Computed values

Q: What does DFT-PBEsol give for monoclinic Sr₂Ag₃In [Cm]?
A: The atomic volume is 25.5 Å³/atom.

Q: What does MACE-MPA-0 (machine-learned potential) give for rhombohedral Ca₂Pd₃Ga [R3̄m]?
A: The atomic volume is 19.3 Å³/atom.

Q: What does optB88-vdW give for monoclinic Cs₂HfCl₄Br₂ [C2/m] (+2% biaxial strain in the (100) plane)?
A: The atomic volume is 32.9 Å³/atom.

Task: estimate the DFT-PBEsol result for TaNb2N3 [P63/mmc].
Answer: atomic volume 10.4 Å³/atom

Task: estimate the DFT-PBEsol result for anti-NiAs-type NbN.
Answer: atomic volume 10.4 Å³/atom
Measurements on it find a volume of 10.55 Å³/atom (diffraction).

Q: What does r2SCAN+D3(BJ) give for W4S3Se5 [P3m1] (-1.2% biaxial strain in the (0001) plane)?
A: The atomic volume is 19.1 Å³/atom.

Task: estimate the HISS result for orthorhombic Cs₄CuAu₂Ag [Pmm2].
Answer: atomic volume 43.3 Å³/atom

Task: estimate the DFT-r2SCAN result for monoclinic Zr₄InGa [C2/m].
Answer: atomic volume 21.4 Å³/atom

Task: estimate the rVV10 result for stibnite Sb2S3 [Pnma] (+2% uniaxial strain along [001]).
Answer: atomic volume 25.7 Å³/atom
In the lab, unstrained Sb2S3 (Pnma) shows a volume of 24.25 Å³/atom (173 K, diffraction).

Q: What does GAM give for tetragonal SnSiO₄ [I4̄] (+1.5% biaxial strain in the (001) plane)?
A: The atomic volume is 18.7 Å³/atom.

Task: estimate the DFT-PBEsol result for hexagonal ZrO [P-62m] (+0.8% uniaxial strain along [1-100]).
Answer: atomic volume 12.6 Å³/atom
Experimentally, unstrained ZrO (Fm-3m) has a volume of 12.33 Å³/atom (diffraction).

Task: estimate the MACE-MPA-0 (machine-learned potential) result for orthorhombic MoPAs [Cmc2₁] (-2.25% biaxial strain in the (001) plane).
Answer: atomic volume 15.1 Å³/atom

Task: estimate the DFT-r2SCAN result for tetragonal WPt₂ [I4/mmm].
Answer: atomic volume 15.5 Å³/atom

Task: estimate the DFT-r2SCAN result for hexagonal Mn₂N [P6₃/mmc] (+3.6% biaxial strain in the (0001) plane).
Answer: atomic volume 9.0 Å³/atom

Q: What does optB86b-vdW give for CaOsPtSi2 [I-4m2]?
A: The atomic volume is 16.9 Å³/atom.

Q: What does N12 give for tetragonal AuAg₂Sn [P4/mmm]?
A: The atomic volume is 18.6 Å³/atom.